| formula | space group | system | method | remark | result | experiment |
|---|---|---|---|---|---|---|
| AsGa7P6 | R3m, No. 160 | point defect Ge_{Ga} (site 6 of 7), sublattice concentration 1/21 | PBEsol+D3(BJ) | doubtful: it includes the strain energy of another functional's geometry | energy of substitution 1.52 eV | - |
| (10-10) Al3Au2Hf3Ir surface | P-62m, No. 189 | film 5.8 angstroms in thickness | SG4 | - | workfunction 3.53 eV | - |
| ordered Pb2BiI0.75Br0.25 | R-3m, No. 166 | - | DFT-HSE06 | doubtful: it includes the strain energy of another functional's geometry | mixing energy relative to Pb2BiI and Pb2BiBr in the R-3m structure 2.784 meV atom⁻¹ | - |
| GeSnTe3 | P-31m, No. 162 | 2D form, 3L | HISS | - | calculated energy band gap 0.00 eV | - |
| CuHfMgNi | F-43m, No. 216 | point defect Cd_{Cu}, sublattice concentration 1/8 | DFT-PBEsol | - | mean density of states in a window of roughly ±0.4 eV centred on E_F 0.647 states/eV per atom | - |
| C4CrHfTi2 | C2/m, No. 12 | - | DFT-PBEsol | - | lowest optical-branch frequency at the BZ center (negative for an imaginary mode) 161.7 cm^-1 | - |
| Mg2CdZnSe4 | Cm | neutral Se vacancy (next to 1 Cd, 2 Mg and 1 Zn), 32-atom cell, from the pure elements | DFT-r2SCAN | - | energy of formation 3.75 eV | - |
| MoS10Ta2W2 | - | point defect Va_{Ta}^{0} (site 1 of 2) in a sheet, 30-atom supercell | DFT-r2SCAN | - | vertical distance between the top and bottom atoms 3.127 angstrom; mean outward displacement of first-shell atoms from the defect site 0.071 angstrom; largest host-atom relaxation distance 0.155 angstrom | - |
| tetragonal O3SrTi | I4/mcm, No. 140 | - | GW (G₀W₀@r²SCAN) | - | calculated energy band gap 3.46 eV | band gap = 3.22 eV (perovskite, single crystal, 8 K, photoluminescence) |
| P6Pt4Sr | C2/c, No. 15 | point defect Si_{P} (site 3 of 3), sublattice concentration 1/24 | WC | - | calculated E_LUMO − E_HOMO 0.000 eV | - |
| MoNb3Ta | P-1, No. 2 | - | r²SCAN+SOC | - | mean density of states in a window of roughly ±0.2 eV centred on E_F 1.108 states/eV per atom | - |
| (010) AlAu6Y surface | C2/m, No. 12 | film 10.8 angstroms in thickness | PET-OMAD-S (machine-learned potential) | - | surface energy γ 1.15 J m-2 | - |
| Ga2O3 | Pbcn | (010) surface, 5.0 Å film | TM | doubtful: it includes the strain energy of another functional's geometry | surface energy γ 1.68 J m-2 | - |
| NiPt3O8 | P-3m1 | - | r²SCAN+rVV10 | - | harmonic mean of the directional hole effective masses 2.323 mₑ; mixing energy relative to NiO2 and PtO2 in the P-3m1 structure 21.21 meV atom⁻¹ | - |
| CdSiAsP | I212121 | neutral As-on-P antisite, 32-atom cell, from the pure elements | DFT-PBEsol | - | energy of formation 0.22 eV | - |
| Pt2PTe3 | P-3m1 | - | HSE12 | - | calculated energy band gap 0.00 eV | - |
| Bi12O6GeS11 | Cmm2 | - | r²SCAN+rVV10 | - | maximum local spin moment 0.668 Bohr magnetons | - |
| (110) ordered Ba0.5Sr0.5Al surface | Cmcm, No. 63 | film 8.8 angstroms in thickness | HSEsol | - | calculated energy band gap 0.00 eV | - |
| Ag4Sc5Zn | P4/mmm, No. 123 | - | PET-OMAD-S (machine-learned potential) | - | K_0 83 GPa | - |
| GaN | - | - | TASK | - | calculated largest spacing between adjacent energy levels near the Fermi level 3.007 eV; calculated E_LUMO − E_HOMO 3.007 eV | band gap = 3.45 eV (hexagonal) |
| CF2Sc2 | P-3m1, No. 164 | - | r²SCAN+rVV10 | - | calculated energy band gap 1.28 eV | - |
| (010) As2K surface | C2/m, No. 12 | film 10.9 angstroms in thickness | TM | doubtful: it includes the strain energy of another functional's geometry | surface energy γ 0.50 J m-2 | - |
| Rb2S4ScY | P-3m1, No. 164 | - | PET-OMat-S (machine-learned potential) | - | Hill-averaged shear modulus G_H 26.81 GPa; polycrystalline Young's modulus (Hill) 67.01 GPa; C11 83.45 GPa; C12 28.49 GPa; C13 23.63 GPa; C33 83.49 GPa | - |
| FeB-type BMn | - | - | OFR2 | - | net magnetic moment μ 0.94 μB per atom | saturation moment per atom = 0.96 μB (0 K) |